DFT results

PET-OMat-S (machine-learned potential) predicts that Al2PAs (space group P3m1) has a volume of 22.2 Å³/atom.

PET-OMat-S (machine-learned potential) predicts that MnP-type FeP (under biaxial strain of -1% in the (001) plane) (remark: not the ground state) has a volume of 11.2 Å³/atom. In experiments on unstrained FeP (Pnma), the volume is 11.80 Å³/atom (diffraction).

PBEsol predicts that MgZnGeSb$_{2}$ (space group P$\bar{6}$m2) (under an applied pressure of 0.5 GPa) has a volume of 25.5 Å³/atom.

PET-OMat-S (machine-learned potential) predicts that BaSrTi$_{2}$O$_{6}$ (space group Fm$\bar{3}$m) has a volume of 12.7 Å³/atom.

PET-OMAD-S (machine-learned potential) predicts that Hf6CN3 (space group Pm) (-0.75% biaxial strain in the (100) plane) has a volume of 13.6 Å³/atom.

PBEsol predicts that GeSiO$_{4}$ (space group I$\bar{4}$) (under biaxial strain of +1.2% in the (110) plane) has a volume of 15.7 Å³/atom.

SCAN gives tetragonal perovskite PbTiO$_{3}$ (under biaxial strain of -1.5% in the (001) plane) (remark: doubtful: the cell isn't fully relaxed) a volume of 12.9 Å³/atom. As measured, unstrained PbTiO3 (P4mm) has a volume of 12.68 Å³/atom (298 K, diffraction).

PBEsol gives CPb$_{9}$ (space group I$\bar{4}$) a volume of 30.2 Å³/atom.

RPBE gives LuAg$_{2}$In (space group Fm$\bar{3}$m) a volume of 21.6 Å³/atom.

r2SCAN predicts that β-NaFeO2-type LiInS$_{2}$ has a volume of 22.9 Å³/atom. In experiments on it, the volume is 22.43 Å³/atom (diffraction).

PET-OMAD-S (machine-learned potential) gives Sn2Si3Ge5 (space group Cm) a volume of 23.9 Å³/atom.

MACE-MPA-0 (machine-learned potential) predicts that CaYGaO$_{4}$ (space group I4mm) has a volume of 12.3 Å³/atom.

r2SCAN gives D03 Fe3Ga (space group Fm-3m) a volume of 12.1 Å³/atom. In the lab, Fe3Ga (Pm-3m) shows a volume of 12.67 Å³/atom (diffraction).

MACE-MPA-0 (machine-learned potential) predicts that W$_{2}$Mo$_{2}$GeSi$_{7}$ (space group Pm) has a volume of 13.7 Å³/atom.

PBE predicts that Mg$_{2}$CaHgTe$_{4}$ (space group R3m) has a volume of 29.0 Å³/atom.

PBE predicts that Co$_{4}$GeSi$_{3}$ (space group R3) (under biaxial strain of +0.5% in the (0001) plane) has a volume of 11.4 Å³/atom.

PET-MAD-S 1.6 (machine-learned potential) predicts that V$_{2}$TiC$_{3}$ (space group P$\bar{3}$m1) has a volume of 9.3 Å³/atom.

PET-OMat-S (machine-learned potential) gives HgZnS2 (space group R3m) a volume of 23.4 Å³/atom.

PET-OMat-S (machine-learned potential) predicts that InCl3 (space group R-3c) has a volume of 26.1 Å³/atom.

MACE-MPA-0 (machine-learned potential) gives SbTaO4 (space group Cmmm) a volume of 14.1 Å³/atom. In experiments on SbTaO4 (Pnna), the volume is 13.37 Å³/atom (diffraction).

r2SCAN predicts that bcc Fe (space group Im-3m) has a volume of 11.8 Å³/atom. Measurements on it find a volume of 11.70 Å³/atom (8 K, diffraction).

PBE gives ilmenite-type MnTiO$_{3}$ a volume of 11.0 Å³/atom. Experiment gives MnTiO3 (R-3) a volume of 10.89 Å³/atom (diffraction).

PBEsol gives Nb2C (space group R-3m) a volume of 13.9 Å³/atom.

PET-MAD-S 1.6 (machine-learned potential) gives PdSe$_{2}$ (space group Pa$\bar{3}$) a volume of 20.5 Å³/atom. Experimentally, PdSe2 (Pbca) has a volume of 21.20 Å³/atom (diffraction).